Al1 Cu1 Ru1 (space group I4mm, no. 107)
functional: DFT (LDA)
density of states within about 0.2 eV of the Fermi level: 0.968 states/eV per atom
mean Fermi velocity: 2.970 10⁵ m/s

Al1 Rh3 (space group Pm-3m, no. 221)
functional: MACE-MPA-0 (machine-learned potential)
formation energy: -0.45 eV/atom

Cu1 Se6 Y3 (space group P-1, no. 2)
functional: r2SCAN+D3(BJ)-ATM
volume: 24.9 Å³/atom

GeO2 (germanium dioxide) (space group Ama2, no. 40)
functional: hybrid DFT (HSE06)
calculated band gap: 5.75 eV
observed: GeO2 (amorphous): optical gap = 5.6 eV (absorption edge, fused glass)

Ga5 In2 Sb7 (space group I-4m2, no. 119)
functional: PET-OMAD-S (machine-learned potential)
bulk modulus: 46 GPa

Au1 Bi1 O6 Sr2 (space group C2/m, no. 12)
functional: DFT (PBEsol)
volume: 15.0 Å³/atom

Al2 Au1 Ti1 (space group P4/mmm, no. 123)
functional: hybrid DFT (HSE06)
elastic constant C13: 87.90 GPa
elastic constant C33: 212.9 GPa
elastic constant C44: 78.55 GPa
Poisson's ratio (Hill average): 0.271
longitudinal speed of sound in a polycrystal: 5.428 km/s
transverse speed of sound in a polycrystal: 3.042 km/s

BN (space group F-43m), -2.4% uniaxial strain along [001]
functional: non-SCC DFTB (tight binding)
volume: 6.2 Å³/atom
observed: unstrained BN (F-43m): volume = 5.91 Å³/atom (diffraction)

Al2 Ga1 N3 (space group P63mc, no. 186), -0.5% isotropic strain within the (0001) plane
functional: DFT (r2SCAN)
energy relative to the unstrained cell: 0.944 meV/atom
mean in-plane stress, positive in tension: -2.461 GPa

Ni4 Pd1 Pt1 (space group F-43m, no. 216), using the MnPdNi4 cell parameters
functional: vdW-DF-cx
net magnetic moment: 0.50 μB/atom

Hf3 Mo1 Si2 (space group Cmmm, no. 65)
functional: DFT (PBEsol)
calculated band gap: 0.00 eV

Ag1 Ba1 Ga3 (space group I4mm, no. 107), (001)-plane biaxial strain: +2.4%, cell clamped out of plane
functional: hybrid DFT (HSE06)
density of states within about 0.2 eV of the Fermi level: 0.379 states/eV per atom
energy relative to the unstrained cell: 7.878 meV/atom
mean in-plane stress, positive in tension: 2.097 GPa

LuCoZn (space group Imma)
functional: WC
density of states within about 0.2 eV of the Fermi level: 0.643 states/eV per atom

Al1 Cu1 In1 Li1 S2 Te2 (space group P1, no. 1)
functional: DFT (r2SCAN)
hole mass (harmonic mean over directions): 0.492 m_e
highest zone-centre vibration of the computed cell: 415.3 cm⁻¹
energy of mixing from LiCuInAlTe4 and LiCuInAlS4 in the I-4 structure: 29.04 meV/atom

Cu2 Ge1 Se2 Te1 (space group Imm2, no. 44)
functional: DFT (r2SCAN)
remark: without LO-TO splitting
highest zone-center phonon frequency: 263 cm-1

Pb3 Se1 Sn1 Te3 (space group P4/mmm, no. 123), +1% isotropic strain within the (001) plane
functional: DFT (r2SCAN)
strain normal to the (001) plane: -0.087 %